Computed values

[RPA@r2SCAN] monoclinic AlSbSe₄ (P2/m, #10) (remark: doubtful: it includes the strain energy of another functional's geometry): formation energy = -0.5 eV/atom
[PBEsol] trigonal potassium fluorogermanate, -1.2% biaxial strain in the (0001) plane: lowest optical phonon at the zone centre (negative if imaginary) = 76.94 cm⁻¹, mean electronic relative permittivity = 2.118, long-wavelength refractive index (mean over directions) = 1.455, birefringence (extraordinary less ordinary index) = -0.013 [experiment: unstrained K2GeF6 (P-3m1): refractive index 1.381 (single crystal, at 589 nm, along c)]
[PBEsol] cubic Zr₄Ag₃Pd₅Sn₄ (P4̄3m, #215): volume = 18 Å³/atom
[PBEsol] NpCu4Al8 (I4/mmm), +4.5% biaxial strain in the (001) plane (remark: doubtful: the result may have an error that comes from the set-up or the analysis): largest spin moment on one atom = 3.712 μB
[PBEsol] rhombohedral Ru₂Co₃Si₁₀ (R3̄m, #166), at 10 GPa: computed band gap = 0.0 eV
[r2SCAN] cubic CrRh₃ (Pm3̄m, #221), +1.2% uniaxial strain along [111]: volume = 14 Å³/atom
[PBEsol] Co5Pd4Ni (P3m1), -1% uniaxial strain along [1-100]: computed band gap = 0.0 eV
[AM05] trigonal Pd₂TeSe₆ (P3̄1m, #162) (remark: doubtful): density of states within about 0.2 eV of the Fermi level = 0.418 states/eV per atom
[r2SCAN] tetragonal Li₄ZrS₄ (I4̄2m, #121): elastic Debye temperature = 311.5 K
[PBEsol] Ti6PtAl2 (P-62m): volume = 16 Å³/atom
[PBEsol] cubic tin(IV) sulfide (SnS₂) (Fd3̄m, #227): volume = 23 Å³/atom
[r2SCAN] MnAl6Sn2 (P-62m): density of states within about 0.2 eV of the Fermi level = 0.303 states/eV per atom, spin polarisation near the Fermi level = -16.25 %, shear modulus (Hill average) = 31.31 GPa, Young's modulus (Hill average) = 81.91 GPa, elastic constant C11 = 122.4 GPa, elastic constant C12 = 65.73 GPa
[HSE06+D3(BJ)] monoclinic C₄H₉Cl₂F₃O₃PSeSb (P2₁/c, #14) (remark: without LO-TO splitting): highest zone-center phonon = 3192 cm-1
[r2SCAN+rVV10] Hf3VN (Pm-3m): volume = 17 Å³/atom
[LDA] rhombohedral CoAg (R3̄m, #166), at 6 GPa: density of states within about 0.2 eV of the Fermi level = 1.200 states/eV per atom, mean Fermi velocity = 3.094 10⁵ m/s, spin polarisation near the Fermi level = -74.36 %, largest spin moment on one atom = 1.651 μB, magnetocrystalline anisotropy (positive for an easy axis) = -0.100 meV/atom, magnetocrystalline anisotropy per volume (positive for an easy axis) = -1.206 MJ/m³
[HISS] tetragonal Sc₅Cu₄Al (P4/mmm, #123), +3% uniaxial strain along [100]: computed band gap = 0.0 eV
[vdW-DF2] TiFe2Al (P4/mmm), -0.75% biaxial strain in the (100) plane: density of states within about 0.2 eV of the Fermi level = 1.253 states/eV per atom, mean Fermi velocity = 1.880 10⁵ m/s, spin polarisation near the Fermi level = -26.33 %, largest spin moment on one atom = 0.181 μB, energy relative to the unstrained cell = 1.658 meV/atom, mean in-plane stress, positive in tension = -2.490 GPa
[r2SCAN] tetragonal Ba₃Bi₂N₇ (I4/mmm, #139): density of states within about 0.4 eV of the Fermi level = 1.063 states/eV per atom
[PBEsol] tetragonal RbAgHgTe₂ (I4̄m2, #119) (remark: without LO-TO splitting): highest zone-center phonon = 119 cm-1
[r2SCAN] tetragonal ordered Ga₀.₆Al₀.₄As (I4̄m2, #119), -1.5% uniaxial strain along [100]: volume = 23 Å³/atom
[CHGNet 0.3.0 (machine-learned potential)] 36H-carborundum, -1.5% biaxial strain in the (0001) plane: volume = 10 Å³/atom [experiment: unstrained SiC (P3m1): volume 10.33 Å³/atom (diffraction)]
[r2SCAN] cubic perovskite SrNbO₃ (Pm3̄m, #221), +1.6% biaxial strain in the (111) plane: lattice constant a = 4.060 Å, density = 5.673 g/cm³, mean distance to the nearest neighbour = 2.192 Å, shortest distance from Sr to its first shell of neighbours = 2.841 Å, longest distance from Sr to its first shell of neighbours = 2.901 Å, strain normal to the (111) plane = -1.604 % [experiment: unstrained SrNbO3 (cubic perovskite, Pm-3m): a = 4.02 Å]
[HSE06] tetragonal Mn₂Ta₂CSi₂ (I4/mmm, #139): density of states within about 0.2 eV of the Fermi level = 0.338 states/eV per atom, spin polarisation near the Fermi level = -65.19 %, largest spin moment on one atom = 3.087 μB
[r2SCAN] trigonal ZrTa₃Si₂C₆ (P3m1, #156): formation energy = -0.1 eV/atom
[r2SCAN] orthorhombic SrCuMnGe₂ (F222, #22), I-4m2 order: volume = 19 Å³/atom
[r2SCAN] CsSrBi (P4/nmm), at 1 GPa: computed band gap = 1.4 eV
[WC] rhombohedral Co₂BiSbO₆ (R3̄, #148): density of states within about 0.2 eV of the Fermi level = 0.752 states/eV per atom, spin polarisation near the Fermi level = -100 %, largest spin moment on one atom = 2.493 μB
[HSE06] monoclinic strontium monoaluminate (SrAl₂O₄) (P2₁, #4), -1% biaxial strain in the (010) plane: computed band gap = 6.0 eV [experiment: unstrained SrAl2O4 (P21): optical gap 6.5 eV (onset of fundamental absorption in VUV spectra)]
[PBEsol] rock-salt YSe (Fm-3m): formation energy = -1.9 eV/atom
[LDA] Sr5Ag (P4/mmm): elastic constant C33 = 35.32 GPa, elastic constant C44 = 18.84 GPa, Poisson's ratio (Hill average) = 0.305, longitudinal speed of sound in a polycrystal = 3.208 km/s, transverse speed of sound in a polycrystal = 1.698 km/s, elastic Debye temperature = 166.2 K
[vdW-DF-C09] tetragonal ZrIr₂SiGe (I4mm, #107): density of states within about 0.4 eV of the Fermi level = 0.367 states/eV per atom
[HSE06+D3] C7H3F2As (P21/m), at 2 GPa (remark: doubtful): hole mass (harmonic mean over directions) = 2.156 m_e